First-principles data

| compound | symmetry | system | method | remark | result | experiment |
|---|---|---|---|---|---|---|
| Ag9Cu3Sn4 | Pm | -1.5% biaxial strain in the (010) plane | DFT-r2SCAN | - | longest distance from Ag to its first shell of neighbours 3.126 Å; strain normal to the (010) plane 1.519 % | - |
| trigonal NaAlS₂ | P3̄m1 | - | DFT-r2SCAN | - | shear modulus (Hill average) 41.72 GPa; Young's modulus (Hill average) 103.3 GPa; elastic constant C11 147.8 GPa; elastic constant C12 46.13 GPa; elastic constant C13 21.45 GPa | - |
| trigonal Ti₃VPt₂Si₃ | P3m1 | - | DFT (LDA) | doubtful: the average over energy may be far from the value at the Fermi level itself, and can even change the other way | density of states within about 0.2 eV of the Fermi level 0.752 states/eV per atom | - |
| Ag2HgZrS2Te2 | C2 | - | DFT-PBEsol | - | volume 28 Å³/atom | - |
| monoclinic Sc₂Ga₄AlInO₁₂ | C2 | +2% uniaxial deformation along [100] | optB86b-vdW | doubtful | hole mass (harmonic mean over directions) 2.367 m_e | - |
| rhombohedral AuAgNi₂In | R3m | - | MACE-MPA-0 (machine-learned potential) | - | elastic constant C44 29.20 GPa; Poisson's ratio (Hill average) 0.391; longitudinal speed of sound in a polycrystal 3.454 km/s; transverse speed of sound in a polycrystal 1.460 km/s; elastic Debye temperature 194.0 K | - |
| trigonal Ta₃Mn₅Co₃Zn | P3m1 | - | DFT-r2SCAN | doubtful: it includes the strain energy of another functional's geometry | energy of formation 0.0 eV/atom | - |
| rhombohedral Pb₅STe₄ | R3̄m | - | MS2 | - | energy of formation -0.4 eV/atom | - |
| hexagonal Ni₆HfGe₄ | P6̄m2 | - | PET-OMat-S (machine-learned potential) | without LO-TO splitting | top optical phonon 302 cm-1 | - |
| trigonal Nb₂Sn₃S₂Se₈ | P3m1 | - | r2SCAN+rVV10 | - | density of states within about 0.4 eV of the Fermi level 0.298 states/eV per atom | - |
| gamma-Ge3N4 | Fd-3m | - | r2SCAN50 | - | onset of strong absorption (10 per μm) 7.230 eV; reflectance at 589 nm 13.40 %; refractive index at 589 nm 2.155; extinction coefficient at 589 nm 0.000; refractive index at 193 nm 2.503; extinction coefficient at 193 nm 0.003 | refractive index = 2.4 (Brillouin scattering combined with laser ultrasonics) |
| orthorhombic Sc₃RhGaAl₂SnGe | Ima2 | - | DFT-r2SCAN | - | density of states within about 0.4 eV of the Fermi level 0.334 states/eV per atom | - |